Formula	Symmetry	Case	Method	Remark	Result	experimental value
Al₈Mn₅	R3m	As incorporated on the Al sublattice (As_Al) (next to 9 Al and 3 Mn), 1 out of 16	MACE-MPA-0 (machine-learned potential)	-	energy of substitution 0.46 eV	-
GaAu₂Sr₅	Fmmm	Hg incorporated on the Ga sublattice (Hg_Ga), 1 out of 4	r2SCAN	-	energy of substitution -0.37 eV	-
Ga₂AsSb	P2₁	-	PBEsol	-	mean atomic volume 20.5 A^3/atom	-
Ti₄CO	I4₁md	(110) surface, slab thickness = 9.9 Å	LDA	-	work function Φ 2.71 eV	-
Ni₃CoZr₂Si₄	P-4m2	neutral Ni monovacancy (V_Ni) (4-fold site), 40-atom cell, μ_i = μ_i(pure element)	PBEsol	-	formation enthalpy 1.96 eV	-
AlNaSi	P4/nmm	neutral Na monovacancy (V_Na), 24-atom cell, μ_i = μ_i(pure element)	SCAN	doubtful: it includes the strain energy of another functional's geometry	formation enthalpy 1.17 eV	-
tetragonal InTe	-	-	HSE06	-	ΔH_f -0.38 eV/atom	formation enthalpy -71.2 kJ/mol (298.15 K, direct synthesis in a calorimetric bomb)
CoFe₅Mn₂	P-6m2	(11-20) surface, slab thickness = 6.1 Å	PBEsol	doubtful	magnetization M 1.09 Bohr magnetons per atom	-
Ni₄Pt₅CoFe₂	P1	-	PBEsol	-	mean atomic volume 12.7 A^3/atom	-
In4AlAs3Sb2	R3m	(11-20) surface, 8.7 Å film	r2SCAN	-	⟨d_NN⟩ 2.623 Å; film thickness (nucleus to nucleus) 7.698 Å; smallest interatomic separation 2.464 Å	-
zinc-blende SiGe	F-43m	Li incorporated on the Si sublattice (Li_Si), 1 out of 27	SevenNet-0 (machine-learned potential)	-	energy of substitution 0.81 eV	-
Zn₈S₃Se₄Te	Pm	neutral Zn monovacancy (V_Zn) (site 8 of 8), 32-atom cell, μ_i = μ_i(pure element)	PBEsol+D3(BJ)	doubtful: it includes the strain energy of another functional's geometry	formation enthalpy 2.92 eV	-